First-principles data

crystal & symmetry & case & functional & remark & result & measured \\
\hline
BiSb$_{3}$Te$_{3}$Se$_{3}$ & - & 2D sheet & PBEsol+D3(BJ) & - & EA 4.49 eV & - \\
SnSSe & P3m1, no. 156 & 2D sheet, layer count 3 & DFT (LDA) & doubtful & ionization potential (IP) 6.02 eV & - \\
Heusler MnNi$_{2}$In & - & point defect $\mathrm{V_{Ni}}^{0}$, calculated in a cell of 32 atoms & DFT (r2SCAN) & - & electronic density of states near the Fermi level (within about 0.4 eV) 0.507 states/eV per atom; spin polarization P close to the Fermi level -35.35 %; M$_{tot}$ per cell 39.18 μB; largest local magnetic moment (spin contribution) 3.977 μB & - \\
ordered Hf$_{0.5}$Zr$_{0.5}$O$_{2}$ & Pc, no. 7 & (010) slab, film thickness 15.1 Å & DFT-PBEsol & - & ionization potential (IP) 7.09 eV & - \\
TaVRu$_{2}$ & P4/mmm, no. 123 & - & PET-MAD-S 1.6 (machine-learned potential) & - & volume 14.6 Å^3/atom & - \\
TiPt$_{3}$SSe$_{7}$ & Pm, no. 6 & point defect $\mathrm{V_{Pt}}^{0}$ (next to 2 S and 4 Se), calculated in a cell of 24 atoms & DFT-PBE & - & electronic density of states near the Fermi level (within about 0.4 eV) 0.357 states/eV per atom & - \\
beta-trigermanium tetranitride & P6$_{3}$/m, no. 176 & point defect $\mathrm{C_{N}}$ (site 2 of 2), 1/16 substitution & PBE0@PBE & doubtful & calculated largest E$_{g}$ near the Fermi energy 2.783 eV & - \\
L12 Fe3Ni & Pm-3m & - & DFT-PBE & - & electronic density of states near the Fermi level (within about 0.2 eV) 1.213 states/eV per atom; spin polarization P close to the Fermi level -59.38 %; largest local magnetic moment (spin contribution) 2.552 μB & - \\
VMoN2 & P63/mmc & (10-10) surface, 12.1 Å film & DFT (r2SCAN) & doubtful: it includes the strain energy of another functional's geometry & surface energy σ 2.79 J/m² & - \\
PbGe$_{3}$ & Cmcm, no. 63 & - & rSCAN & doubtful: it includes the strain energy of another functional's geometry & ΔE$_{f}$ 0.14 eV atom⁻¹ & - \\
rhombohedral Sb2Se3 & R-3m & sheet, 3 layers & PBE+D3(BJ) & - & average distance from each atom to its closest neighbor 2.835 Å; z$_{max}$ − z$_{min}$ of the atomic positions 25.63 Å; average layer spacing d$_{avg}$ 9.383 Å & - \\
AlIn$_{3}$Ga$_{2}$As$_{6}$ & P1, no. 1 & - & DFT (r2SCAN) & - & electron effective mass m* 0.04 m_0 & - \\
Sc2MnSe4 & Fd-3m & neutral Se vacancy, 28-atom cell & DFT-PBE & doubtful: a reported test of magnetic order or of stability may not show what is said of it & mean radial shift ⟨Δr⟩ of the defect's first neighbours (negative if inward) 0.781 Å; largest host-atom relaxation distance 2.007 Å & - \\
ordered Sc$_{0.75}$Ga$_{0.25}$N & I4/mmm, no. 139 & (100) slab, film thickness 11.2 Å & DFT-PBE & - & EA 2.95 eV & - \\
WMo2Si6 & C222 & neutral Si vacancy (next to 2 Mo, 5 Si and 3 W), 36-atom cell, from the pure elements & r2SCAN+SOC & doubtful: it includes the strain energy of another functional's geometry & energy of formation 1.26 eV & - \\
MgPb & R-3m, no. 166 & (10-10) slab, film thickness 9.3 Å & DFT-PBE & - & average distance from each atom to its closest neighbor 3.047 Å; z$_{max}$ − z$_{min}$ of the slab's atomic positions 8.212 Å; shortest interatomic contact 2.946 Å & - \\
ordered Zr$_{0.5}$Ti$_{0.5}$Si & Pmc2$_{1}$, no. 26 & (010) slab, film thickness 15.4 Å & PW91 & doubtful: it includes the strain energy of another functional's geometry & surface energy σ 2.22 J/m² & - \\
YScTa$_{2}$O$_{8}$ & P2, no. 3 & point defect $\mathrm{V_{O}}^{0}$ (next to 1 Sc, 1 Ta and 1 Y), 24-atom host supercell, chemical potentials taken from the elemental phases & DFT-PBE & doubtful: it includes the strain energy of another functional's geometry & energy of formation 6.50 eV & - \\
elemental silicon & Ia-3, no. 206 & (110) slab, 7.1 Å layer with hydrogen surface passivation & DFT (r2SCAN) & - & ionization potential (IP) 4.83 eV & - \\
Sn$_{3}$Se$_{5}$S & R3, no. 146 & 2D sheet, 1L & PBE+D3(BJ) & - & cleaving energy 0.35 J/m² & - \\
La$_{2}$Ni$_{2}$Pd$_{2}$Zn$_{3}$Ge$_{3}$ & P-3m1, no. 164 & - & DFT-PBE & doubtful: it includes the strain energy of another functional's geometry & ΔE$_{f}$ -0.49 eV atom⁻¹ & - \\
ordered In$_{0.5}$Al$_{0.5}$N & P3m1, no. 156 & (11-20) slab, film thickness 9.9 Å & DFT-PBE & - & EA 4.23 eV & - \\
Sc$_{4}$AlGaN$_{6}$ & C2/m, no. 12 & (010) slab, film thickness 9.2 Å & SevenNet-l3i5 (machine-learned potential) & - & surface energy σ 2.08 J/m² & - \\
SnSi$_{2}$ & P3m1, no. 156 & point defect $\mathrm{V_{Sn}}^{0}$ (site 2 of 4), calculated in a cell of 36 atoms & DFT (r2SCAN) & - & electronic density of states near the Fermi level (within about 0.4 eV) 0.205 states/eV per atom & - \\
rock-salt tantalum(IV) carbide & Fm-3m, no. 225 & (001) slab, film thickness 13.3 Å & DFT-PBE & - & electronic density of states near the Fermi level (within about 0.2 eV) 0.277 states/eV per atom & - \\
Nb$_{3}$Mo$_{4}$ & C2/m, no. 12 & (001) slab, film thickness 7.1 Å & r2SCAN+rVV10 & - & vacuum work function 3.70 eV & - \\
delta-gallium monoselenide & - & 2D sheet, 1L & hybrid DFT (HSE06) & - & calculated direct band gap 3.056 eV & GaSe (P63mc): band gap 2.3 eV (film, 3 layers, 77 K, scanning tunnelling spectroscopy) \\
CoFe & Imma, no. 74 & - & DFT-PBEsol & - & volume 11.0 Å^3/atom & CoFe (Pm-3m): volume 11.66 Å³/atom (diffraction) \\
NiCuZn$_{2}$ & P4/mmm, no. 123 & (110) slab, film thickness 7.7 Å & revPBE & doubtful: it includes the strain energy of another functional's geometry & surface energy σ 1.19 J/m² & - \\
InGaPAs & P3m1 & (11-20) surface, 6.2 Å film & HSE06@PBE & - & ionization potential (IP) 5.77 eV & - \\
NbTi$_{3}$Si$_{4}$ & Pmmm, no. 47 & point defect $\mathrm{V_{Nb}}^{0}$, 32-atom host supercell, chemical potentials taken from the elemental phases & DFT-PBEsol & doubtful: it includes the strain energy of another functional's geometry & energy of formation 1.90 eV & - \\
ordered PbS$_{0.5}$Se$_{0.5}$ & P4/mmm, no. 123 & (110) slab, film thickness 8.9 Å & DFT (LDA) & - & ionization potential (IP) 4.50 eV & - \\